Simulation summary

When monoclinic C3 Ge1 Si2 (space group #12) is calculated with SCAN (remark: doubtful: it includes the strain energy of another functional's geometry), the formation enthalpy is 0.55 eV per atom.
Experiment gives SrHfO3 (Pnma) a formation enthalpy of -1784 kJ/mol (298 K, Kubaschewski's thermochemical tables). We ran DFT-PBE on tetragonal SrHfO$_{3}$ (space group #140) and found that its formation enthalpy is -3.40 eV per atom.
When rhombohedral C1 Hf3 N4 Zr2 (space group #160) is calculated with TPSS (remark: doubtful: it includes the strain energy of another functional's geometry), the formation enthalpy is -1.73 eV per atom.
We ran MACE-MPA-0 (machine-learned potential) on SnSi7 (space group Cm) and found that its formation enthalpy is 0.07 eV per atom.